{"formula": "monoclinic Y3LuCo4", "sg": "Cm", "case": "pressure: 5 GPa", "xc": "HSEsol", "remark": "doubtful: it relaxed to a cell whose proportions differ from the given one's by over 8%", "theoretical electronic band gap [eV]": 0.00}
{"formula": "LaAuO3", "sg": "R-3c", "xc": "vdW-DF", "theoretical electronic band gap [eV]": 0.00}
{"formula": "Co2NiAl3", "sg": "C2/m", "case": "-1.5% biaxial strain in the (001) plane", "xc": "BEEF-vdW", "theoretical electronic band gap [eV]": 0.00}
{"formula": "orthorhombic LaAuGa", "sg": "Imm2", "xc": "r2SCAN-L", "theoretical electronic band gap [eV]": 0.00}
{"formula": "rhombohedral PtSe", "sg": "R3m", "case": "(0001) in-plane biaxial strain of +3%", "xc": "DFT-HSE06", "theoretical electronic band gap [eV]": 0.00}
{"formula": "rhombohedral titanium difluoride (TiF2)", "sg": "R3m", "xc": "DFT (LDA)", "theoretical electronic band gap [eV]": 1.35}
{"formula": "trigonal Cd4HgZnTe6", "sg": "P3m1", "xc": "B3LYP", "theoretical electronic band gap [eV]": 1.10}
{"formula": "orthorhombic PtPdAgIn", "sg": "Cmm2", "xc": "DFT-HSE06", "theoretical electronic band gap [eV]": 0.00}
{"formula": "tetragonal ZrNbRu", "sg": "I4mm", "case": "at the lattice parameters of TaNbRu", "xc": "DFT-HSE06", "theoretical electronic band gap [eV]": 0.00}
{"formula": "cubic HfAuAl", "sg": "F-43m", "case": "(001) in-plane biaxial strain of +1%", "xc": "HLE17", "theoretical electronic band gap [eV]": 0.36}
{"formula": "hexagonal lanthanum oxide", "case": "[0001], [11-20] shear strain component = +2.4%", "measured": "unstrained La2O3 (P-3m1): band gap = 5.5 eV (optical edge)", "xc": "DFT-HSE06", "theoretical electronic band gap [eV]": 5.25}
{"formula": "Zn2Sn2AsSb3", "sg": "C2", "xc": "HISS", "theoretical electronic band gap [eV]": 0.78}
{"formula": "tetragonal Co4Al3Ge", "sg": "P4/mmm", "case": "(001) in-plane biaxial strain of -2%", "xc": "DFT-PBEsol", "theoretical electronic band gap [eV]": 0.00}
{"formula": "rhombohedral KLi6BiO6", "sg": "R-3m", "xc": "AM05", "theoretical electronic band gap [eV]": 1.31}
{"formula": "orthorhombic BeZn2Te3", "sg": "Cmc21", "xc": "DFT-PBEsol", "theoretical electronic band gap [eV]": 1.77}
{"formula": "triclinic AlPS2Se2", "sg": "P1", "xc": "GW (G0W0@HSE06)", "theoretical electronic band gap [eV]": 3.55}
{"formula": "trigonal LaSc2NC2", "sg": "P-3m1", "xc": "DFT-PBEsol", "theoretical electronic band gap [eV]": 0.00}
{"formula": "orthorhombic copper(II) sulfide (CuS)", "sg": "Pmmn", "xc": "OFR2", "theoretical electronic band gap [eV]": 0.00}
{"formula": "triclinic MgBiSbF12", "sg": "P1", "case": "(001) in-plane biaxial strain of -1.5%", "xc": "HSE06+D3(BJ)", "theoretical electronic band gap [eV]": 5.23}
{"formula": "zinc-blende ZnSe", "sg": "F-43m", "case": "uniaxial strain ∥ [110]: +4.5%, transverse dimensions constant", "measured": "unstrained ZnSe (F-43m): band gap = 2.82 eV", "xc": "WC", "theoretical electronic band gap [eV]": 0.85}
{"formula": "rhombohedral ordered Ga0.5Al0.5N", "sg": "R-3m", "xc": "DFT-HSE06", "theoretical electronic band gap [eV]": 3.42}
{"formula": "monoclinic CaZnTeO5", "sg": "C2/c", "xc": "DFT-HSE06", "theoretical electronic band gap [eV]": 3.87}
{"formula": "hexagonal LaHI2", "sg": "P63/mmc", "xc": "HSE12s", "theoretical electronic band gap [eV]": 3.88}
{"formula": "Au2TiSe3", "sg": "Imm2", "xc": "PBE0+SOC", "theoretical electronic band gap [eV]": 1.57}